formula	symmetry	case	observed	functional	remark	result
Cl<sub>11</sub>La<sub>6</sub>Ru	No. 12	-	-	r2SCAN+rVV10	-	magnetization M 0.0 Bohr magnetons per atom
film of Pb (111) on CaWO<sub>4</sub> (001)	-	-	-	r2SCAN+rVV10	-	separation between the metal and substrate slabs 2.89 Å
GeMgO<sub>6</sub>Te	No. 163	Sb<sub>Ge</sub>, reservoirs: phases into which the host would decompose	-	r2SCAN with HSE06 band edges	further charges may be stable	defect formation energy E^f for a mid-gap Fermi level 0.55 eV
Cu<sub>2</sub>S<sub>2</sub>SiTe<sub>2</sub>Zn	No. 5	-	-	DFT-r2SCAN	-	square root of the a-axis mean-square displacement of S at 298 K 0.090 Å; rms displacement u<sub>rms</sub> of S along [010] at T = 298 K 0.094 Å; u<sub>rms</sub> of S along c at 298 K 0.093 Å
anatase titanium dioxide	-	Br<sub>O</sub>	-	DD-RSH-CAM	further charges may be stable; this method failed its lab check on such levels	(+/0) donor level below the conduction band 0.33 eV
SnRuIrO6	P42nm	193Ir Mössbauer spectrum	-	DFT-r2SCAN	-	QS(Ir) -4.38 mm/s; iridium electric field gradient (V<sub>zz</sub>) -25.7 ×10²¹ V/m²; Ir-site field-gradient asymmetry parameter 0.81
NaReO4	I41/a	at 300 K	-	DFT-r2SCAN	-	frequency at 90% cumulative lattice thermal conductivity 897 1/cm
AlCaHO<sub>5</sub>Si	No. 19	-	-	DFT-r2SCAN	signs depend on the cell's orientation	SHG coefficient d<sub>14</sub> 0.06 pm/V
F<sub>6</sub>RhSr	No. 2	-	-	DFT-HSE06	-	max abs(m) in Rh atomic spheres 0.62 Bohr magnetons
Au<sub>2</sub>Cu<sub>5</sub>Ge	No. 139	197Au nuclear gamma resonance (NGR) spectrum	-	DFT-r2SCAN	-	QS(Au) 0.40 mm/s; gold electric field gradient (V<sub>zz</sub>) 3.78 ×10²¹ V/m²; Au-site field-gradient asymmetry parameter 0.00
Ge2Sb2Se5	P-3m1	-	-	HSE06 + SOC	-	S<sub>a</sub> (undoped, 600 K) -3 uV/K; S<sub>a</sub> (undoped, 900 K) 2 uV/K
Ag<sub>2</sub>AuBa<sub>8</sub>Rh	No. 10	197Au nuclear gamma resonance (NGR) spectrum	-	DFT-r2SCAN	-	QS(Au) 0.89 mm/s; gold electric field gradient (V<sub>zz</sub>) 7.45 ×10²¹ V/m²; Au-site field-gradient asymmetry parameter 0.88
InPO4·2H2O	P21/c	at 300 K	-	DFT-r2SCAN	-	κ<sub>L</sub> ∥ b (within one 100 nm grain) 1.8 W/m·K
Ag<sub>2</sub>BaSSe<sub>3</sub>Si	No. 1	-	-	r2SCAN+rVV10	-	one-dimensional rms displacement of Ag atoms at 298 K 0.176 Å; one-dimensional rms displacement of Ba atoms at 298 K 0.116 Å; one-dimensional rms displacement of Si atoms at 298 K 0.100 Å; one-dimensional rms displacement of Se atoms at 298 K 0.114 Å; one-dimensional rms displacement of S atoms at 298 K 0.116 Å
AlIrO<sub>6</sub>Sr<sub>2</sub>	No. 225	-	-	DFT-r2SCAN	With all its spins parallel, the crystal lies 24 meV per spin above this order in r2SCAN, which is far more than in the model. So its spins don't follow the model, and none of these values can be relied on	paramagnetic Curie temperature θ<sub>p</sub> -2.0 K
Au<sub>2</sub>Ca<sub>8</sub>Mg	No. 12	-	-	DFT-r2SCAN	-	gold electric field gradient (V<sub>zz</sub>) -4.92 ×10²¹ V/m²; Au-site field-gradient asymmetry parameter 0.27
Ta on InAlAs2(001)	-	-	-	r2SCAN with HSE06 band edges	this method failed a lab check: a barrier's change between two contacts on one III–V crystal; this method failed a lab check: a barrier's change between two nitrides or other such compounds on Si or Ge	barrier height Φ<sub>Bn</sub> 0.51 eV; barrier height Φ<sub>Bp</sub> 0.85 eV
Ag<sub>2</sub>AsS<sub>4</sub>Sr	No. 23	-	-	DFT-r2SCAN	-	volume per atom 23 A^3/atom
H<sub>4</sub>MgNiSr	No. 198	-	-	GW (G0W0@r2SCAN)	-	theoretical min. direct gap 3.03 eV; quasiparticle renormalization factor Z at the VBM 0.70; CBM quasiparticle weight Z 0.77; theoretical band-gap energy (incl. SOC) 2.98 eV; theoretical smallest same-k valence-to-conduction gap with SOC 3.02 eV
Co<sub>3</sub>FeHf<sub>4</sub>	No. 139	-	-	r2SCAN + SOC	-	magnetocrystalline anisotropy K -0.11 MJ/m³; MAE -0.022 meV per magnetic atom
IrNiS<sub>4</sub>V	No. 74	193Ir nuclear gamma resonance (NGR) spectrum	-	DFT-r2SCAN	-	QS(Ir) -1.08 mm/s; iridium electric field gradient (V<sub>zz</sub>) -7.00 ×10²¹ V/m²; Ir-site field-gradient asymmetry parameter 0.00
Li2Cu2O(SO4)2	P42	-	-	DFT-r2SCAN	-	one-dimensional rms displacement of Li atoms at 0 K 0.094 Å; one-dimensional rms displacement of Cu atoms at 0 K 0.043 Å; one-dimensional rms displacement of S atoms at 0 K 0.043 Å; one-dimensional rms displacement of O atoms at 0 K 0.064 Å
BiMnO3	C2/c	-	band gap = 0.9 eV (monoclinic distorted perovskite, powder, soft X-ray emission and absorption)	B3LYP	-	theoretical E<sub>g</sub> 2.6 eV
Al<sub>4</sub>AuGa<sub>3</sub>Sr<sub>2</sub>	No. 115	-	-	DFT-r2SCAN	-	gold electric field gradient (V<sub>zz</sub>) -19.1 ×10²¹ V/m²; Au-site field-gradient asymmetry parameter 0.00
As<sub>3</sub>Ga<sub>4</sub>Sb	No. 215	H<sub>i</sub>, in the growth limit that most favours this defect	-	r2SCAN+rVV10 with HSE06 band edges	further charges may be stable	defect formation energy E^f for a mid-gap Fermi level 1.95 eV
BiCeK<sub>2</sub>Te<sub>4</sub>	No. 10	-	-	r2SCAN+rVV10	-	theoretical min. direct gap 0.86 eV
epsilon-iron oxyhydroxide	-	-	-	r2SCAN + SOC	-	μ<sub>orb</sub> of Fe (spins ∥ a) 0.016 Bohr magnetons; Fe orbital magnetic moment (spin quantization axis along b) 0.017 Bohr magnetons
hexagonal Zr (10-11)/rhombohedral GeTe (11-20) stack	-	-	-	r2SCAN+rVV10 with HSE06 band edges	this method failed a lab check: a barrier's change between two metals on one substrate	barrier height Φ<sub>Bp</sub> 0.30 eV
stannite-type copper cadmium tin selenide	-	Cu<sub>Sn</sub>	-	DFT-HSE06	-	(−/2−) double acceptor level above the valence band 0.55 eV; (−/2−) double acceptor level below the conduction band 0.06 eV
MgTe2O5	Pbcn	interstitial Mg, in the growth that favours it most	-	r2SCAN with HSE06 band edges	further charges may be stable	defect formation energy ΔH<sub>D</sub>,q (q = +1, E<sub>F</sub> = E<sub>V</sub>) 2.25 eV
Ir<sub>2</sub>La<sub>5</sub>Sb	No. 140	193Ir nuclear gamma resonance (NGR) spectrum	-	DFT-r2SCAN	-	QS(Ir) 0.91 mm/s; iridium electric field gradient (V<sub>zz</sub>) 5.15 ×10²¹ V/m²; Ir-site field-gradient asymmetry parameter 0.97
Cs2AuBrF8	Immm	Au-197 Mossbauer data	-	DFT-r2SCAN	-	QS(Au) -1.61 mm/s; gold electric field gradient (V<sub>zz</sub>) -14.9 ×10²¹ V/m²; Au-site field-gradient asymmetry parameter 0.32